DFT results

At the HSE level, a (100)-oriented surface of YPd2Ge2 (yttrium palladium germanide) in I4/mmm, #139 (4.2 Å thick layer) shows a calculated bandgap energy of 0.00 eV.
At the EV93 level, the BaTeI(010) surface in Immm, #71 (16.2 Å thick layer) shows a calculated bandgap energy of 1.36 eV.
According to HSE, a (010)-oriented surface of IrN2 (iridium nitride) in P2_1/c, #14 (9.8 Å thick layer) has a calculated bandgap energy of 0.00 eV.
At the HSEsol level, the (100) surface of Mg2Cd3STe4 in Imm2 (9.0 Å film) shows a calculated bandgap energy of 2.67 eV.
At the GGA-PBEsol level, Zr3As2 in Pnma shows a calculated bandgap energy of 0.00 eV.
According to r2SCAN+SOC, NaZr2AsTe2 in R-3m, #166 has a calculated bandgap energy of 0.00 eV.
According to r²SCAN, the intermetallic La2Pt2In(100) surface in P4/mbm, #127 (3.9 Å thick layer) has a calculated bandgap energy of 0.00 eV.
At the HISS level, the intermetallic Ba4PdAu(001) surface in C2/c, #15 (6.4 Å thick layer) shows a calculated bandgap energy of 0.00 eV.
According to HSE, the intermetallic MgPd5Al4(101) surface in P4/mmm, #123 (8.9 Å thick layer) has a calculated bandgap energy of 0.00 eV.
At the HISS level, a (100)-oriented surface of CdSnWO6 (cadmium tin tungsten oxide) in P4_2nm, #102 (7.3 Å thick layer) shows a calculated bandgap energy of 4.58 eV.
At the HSE level, a (100)-oriented surface of CsCu5Se3 (cesium copper selenide) in Pmma, #51 (14.9 Å thick layer) shows a calculated bandgap energy of 0.77 eV. Measurements on bulk CsCu5Se3 (Pmma) find a band gap of 1.4 eV (optical absorption).
At the r²SCAN level, the (001) surface of Nb2B3 in Cmcm (6.2 Å film) shows a calculated bandgap energy of 0.00 eV.
According to B3PW91, La4InGa3O12 in P-1 has a calculated bandgap energy of 5.37 eV.
At the HSE level, intermetallic Sc2Cu4AlGa5 in Cmmm, #65 shows a calculated bandgap energy of 0.00 eV.
At the WC level, VCu2 in P6/mmm shows a calculated bandgap energy of 0.00 eV.
According to r2SCAN+rVV10, the intermetallic Ta8Cr(110) surface in I4/mmm, #139 (6.9 Å thick layer) has a calculated bandgap energy of 0.00 eV.